hexagonal-diamond Ge (P63/mmc): calculated and measured properties

Highest zone-center phonon (calculated without LO-TO splitting): calculated: MACE-MPA-0+D3(BJ) (machine-learned potential) 285 cm⁻¹; rev-vdW-DF2 276.7 cm⁻¹; PW91 276.9 cm⁻¹; LDA 297.3 cm⁻¹; PET-OMat-S (machine-learned potential) 276.5 cm⁻¹; revPBE 273.2 cm⁻¹; r²SCAN 298.9 cm⁻¹; GGA-PBE 276.6 cm⁻¹; AM05 288.3 cm⁻¹; SCAN 295.4 cm⁻¹; vdW-DF3-opt2 286.6 cm⁻¹; MACE-MPA-0 (machine-learned potential) 275.1 cm⁻¹; GGA-PBEsol 288.4 cm⁻¹; LAK 292.3 cm⁻¹ | expt.: 299 cm⁻¹ (4-layer polytype, powder, Raman)